Computed values

Q: What does DFT (PBEsol) give for Ba2TlTaO6 (space group Fm-3m)?
A: The static relative permittivity is 57.5.

Task: estimate the r²SCAN+D3(BJ)-ATM result for anticotunnite Li2O.
Answer: lowest optical phonon frequency at Γ (imaginary shown as negative) 165.8 1/cm, mean clamped-ion dielectric constant 2.862 and zero-frequency electronic refractive index (directional average) 1.692
Experiment gives Li2O (Fm-3m) an electronic permittivity of 2.68 (infrared reflectivity) and a refractive index of 1.644 (at 589 nm, handbook value).

Task: estimate the PET-OMAD-S (machine-learned potential) result for Hf2ZnGa5 (space group Cmmm).
Answer: VRH shear modulus G 67.96 GPa, Young's modulus E in the Hill approximation 168.2 GPa, maximum phonon frequency at Γ (simulation cell) 228.9 1/cm, ν (Hill average) 0.238, polycrystalline longitudinal elastic wave velocity vl 4.517 km s⁻¹ and transverse elastic wave velocity in the polycrystal 2.649 km s⁻¹

Q: What does PET-MAD-S 1.6 (machine-learned potential) give for Hg7S5Te2 (space group R3m)?
A: The lowest optical phonon frequency at Γ (imaginary shown as negative) is 13.21 1/cm.

Q: What does optB86b-vdW give for La2Pt4ZnAg3 (space group C222)?
A: The near-Fermi-level density of states (DOS, window half-width ≈ 0.2 eV) is 0.370 states/eV per atom.

Task: estimate the mTASK result for MgHg2SSe2 (space group Immm) (on the lattice of MgCd2SSe2).
Answer: calculated VBM–CBM gap 0.00 eV

Task: estimate the DFT (PBEsol) result for Ba2MnO3 (space group Immm).
Answer: polycrystalline longitudinal elastic wave velocity vl 4.840 km s⁻¹, transverse elastic wave velocity in the polycrystal 2.630 km s⁻¹ and Debye temperature from elastic constants 342.8 K

Q: What does DFT (PBEsol) give for ordered Ga0.5Al0.5As0.5Sb0.5 (space group P3m1) (at 4 GPa)?
A: The lowest optical phonon frequency at Γ (imaginary shown as negative) is 38.74 1/cm, the direction-averaged lattice contribution to the thermal conductivity at 300 K is 20.85 W/m-K, the κ_lat ⊥ c at 300 K is 22.89 W/m-K, the lattice thermal conductivity in the c direction at 300 K is 16.77 W/m-K and the isotopically pure lattice thermal conductivity κ_pure at 300 K, averaged over x, y and z is 21.18 W/m-K.

Task: estimate the PET-OMat-S (machine-learned potential) result for NbTi2Ru (space group P4/mmm).
Answer: ΔHf -0.36 eV atom⁻¹

Q: What does rMS-RPBEl give for Ti2IrCo5 (space group Amm2)?
A: The ΔHf is -0.30 eV atom⁻¹.

Q: What does evGW0@r²SCAN give for Sr2Ca4TeSe5 (space group C2) (+1.12% shear strain between [100] and [010])?
A: The calculated VBM–CBM gap is 3.76 eV.

Task: estimate the PET-MAD-S 1.6 (machine-learned potential) result for SrZn3Al4 (space group P4/mmm).
Answer: bulk modulus K 66 GPa